Simulation summary

Calculations on orthorhombic NbWMo2Se8 (space group Imm2, no. 44) (-1.5% biaxial strain in the (010) plane) with PBE+D3(BJ) yield a volume of 19.6 Å³ per atom.

Calculations on VW3CN3 (space group P3m1) (+1.5% shear strain between [11-20] and [1-100]) with DFT-PBEsol yield a mean distance to the nearest neighbour of 2.140 Å, a shortest distance from W to its first shell of neighbours of 2.140 Å and a longest distance from W to its first shell of neighbours of 2.194 Å.

Calculations on hexagonal TaReS4 (space group P-6m2, no. 187) with rev-vdW-DF2 yield a density of 7.420 g/cm³, a mean distance to the nearest neighbour of 2.435 Å, a lattice constant a of 3.286 Å, a lattice constant c of 11.86 Å and a mean distance from the Ta site to its 6 nearest neighbours of 2.467 Å.

With PET-OMAD-S (machine-learned potential), we obtain for tetragonal NiCuAl2 (space group P4/mmm, no. 123) (+1.5% biaxial strain in the (001) plane) (remark: without LO-TO splitting) a highest zone-center phonon frequency of 364 cm⁻¹.

Calculations on half-Heusler NiMnSb with AM05 yield a volume of 16.4 Å³ per atom. Experimentally, it has a volume of 17.29 Å³/atom (diffraction).

Calculations on orthorhombic BaHgGeSe4 (space group Ama2, no. 40) (+1.8% shear strain between [001] and [010]) with DFT-r2SCAN yield a hole mass (harmonic mean over directions) of 0.777 m_e, an energy relative to the unstrained cell of 0.652 meV/atom and a shear stress of 0.373 GPa.

With DFT-PBEsol, we obtain for ZrPt (space group Cmcm) a lattice constant a of 3.393 Å, a lattice constant b of 10.31 Å, a lattice constant c of 4.275 Å, a density of 12.72 g/cm³ and a mean distance to the nearest neighbour of 2.753 Å.

With rSCAN, we obtain for hexagonal NbMoN2 (space group P-6, no. 174) a density of states within about 0.4 eV of the Fermi level of 0.495 states/eV per atom.

Calculations on monoclinic ordered Mg0.2Cd0.6Zn0.2Te (space group Cm, no. 8) (+2% biaxial strain in the (001) plane, other dimensions held) with DFT-PBEsol yield a mean electron effective mass of 0.08 electron masses.

With DFT (LDA), we obtain for tetragonal PbSnSeTe (space group P4/mmm, no. 123) (+1% uniaxial strain along [110]) a lattice constant a of 4.384 Å, a lattice constant c of 6.135 Å, a density of 7.500 g/cm³, a mean distance to the nearest neighbour of 3.068 Å, a shortest distance from Se to its first shell of neighbours of 3.068 Å and a longest distance from Se to its first shell of neighbours of 3.116 Å.

With PET-OMAD-S (machine-learned potential), we obtain for BaPCl (space group Cc) a volume of 29.7 Å³ per atom.

With PBE+D3(BJ), we obtain for monoclinic ordered Sn0.5Ge0.5F4 (space group C2/m, no. 12) a computed smallest direct gap of 3.541 eV.

With DFT-PBE, we obtain for rhombohedral ordered Ga0.75Al0.25P (space group R3m, no. 160) (at 3 GPa) a volume of 20.1 Å³ per atom.

Calculations on cubic Li2O (space group Fm-3m, no. 225) (+3.6% biaxial strain in the (110) plane, other dimensions held) with HSE06+D3(BJ) yield a computed band gap of 6.41 eV. In the lab, unstrained Li2O (Fm-3m) shows a band gap of 8.0 eV (single crystal).

With DFT-PBEsol, we obtain for orthorhombic Pd3CuSn2 (space group Immm, no. 71) (remark: doubtful: it relaxed to a cell whose proportions differ from the given one's by over 8%) a volume of 16.7 Å³ per atom.

With DFT (LDA), we obtain for TaNbC2 (space group R-3m) (+0.75% biaxial strain in the (0001) plane) a lattice constant a of 3.142 Å, a lattice constant c of 15.21 Å, a density of 11.41 g/cm³, a mean distance to the nearest neighbour of 2.209 Å, a shortest distance from C to its first shell of neighbours of 2.204 Å and a longest distance from C to its first shell of neighbours of 2.222 Å.

Calculations on rutile TiO2 (space group P42/mnm) (at 12 GPa) with DFT-PBE yield a change in volume of -5.051 %.

With DFT-PBEsol, we obtain for perovskite KMgH3 (-0.75% biaxial strain in the (001) plane) (remark: without LO-TO splitting) a highest zone-center phonon frequency of 1259 cm⁻¹.

Calculations on tetragonal Ti2W2CN (space group I-4m2, no. 119) with DFT (LDA) yield a formation energy of -0.77 eV per atom.

With optB88-vdW, we obtain for Cs2Pb2Cl3Br3 (space group P-4m2) (+2% biaxial strain in the (001) plane, other dimensions held) a hole mass (harmonic mean over directions) of 0.179 m_e.

With rev-vdW-DF2, we obtain for trigonal ordered Mo0.5W0.5SeTe (space group P3m1, no. 156) a volume of 22.9 Å³ per atom.

With DFT-PBE, we obtain for orthorhombic YCoGa4 (space group Cmcm, no. 63) a net magnetic moment of 0.00 μB per atom.

Calculations on orthorhombic CsCu2Cl3 (space group Cmcm, no. 63) with PET-MAD-S 1.6 (machine-learned potential) (remark: doubtful: it relaxed to a cell whose proportions differ from the given one's by over 8%) yield a volume of 25.8 Å³ per atom. In the lab, it shows a volume of 26.32 Å³/atom (diffraction).

With rigid-ion Morse (force field), we obtain for trigonal ordered Mg0.375Zn0.625O (space group P3m1, no. 156) (+2% biaxial strain in the (11-20) plane, other dimensions held) an energy relative to the unstrained cell of 8.129 meV/atom and a mean in-plane stress, positive in tension of 5.303 GPa.

With SevenNet-0+D3(BJ) (machine-learned potential), we obtain for orthorhombic MgZr2O5 (space group Cmcm, no. 63) a bulk modulus of 141 GPa.

Calculations on rhombohedral Au5Zn (space group R32, no. 155) with DFT-r2SCAN yield a density of states within about 0.2 eV of the Fermi level of 0.266 states/eV per atom.

Calculations on tetragonal ordered In0.625Ga0.375N (space group P-4, no. 81) (-0.5% biaxial strain in the (001) plane) with DFT-PBE yield a strain normal to the (001) plane of 0.605 %.

With DFT-PBEsol, we obtain for Ti4Co7Ge6 (space group Im-3m) (remark: doubtful) a density of states within about 0.4 eV of the Fermi level of 0.612 states/eV per atom.

With GFN1-xTB (tight binding), we obtain for tetragonal CSi5N8 (space group I-4, no. 82) an elastic constant C13 of 179.7 GPa, an elastic constant C33 of 361.8 GPa, an elastic constant C44 of 137.1 GPa, a Poisson's ratio (Hill average) of 0.296, a Vickers hardness (empirical estimate) of 17.18 GPa and a longitudinal speed of sound in a polycrystal of 10.88 km/s.

With DFT-PBEsol, we obtain for cubic PdNiSi (space group F-43m, no. 216) a density of states within about 0.2 eV of the Fermi level of 0.580 states/eV per atom, a mean Fermi velocity of 6.978 10⁵ m/s, an elastic constant C11 of 193.2 GPa, an elastic constant C12 of 164.8 GPa and an elastic constant C44 of -7.09 GPa.

With AM05, we obtain for rock-salt TiC (space group Fm-3m, no. 225) a volume of 9.9 Å³ per atom. As measured, it has a volume of 10.13 Å³/atom (diffraction).

Calculations on orthorhombic NbVN2 (space group Pmm2, no. 25) (-0.8% biaxial strain in the (001) plane) with DFT-PBE yield a density of states within about 0.2 eV of the Fermi level of 0.140 states/eV per atom, an energy relative to the unstrained cell of 2.892 meV/atom and a mean in-plane stress, positive in tension of -5.935 GPa.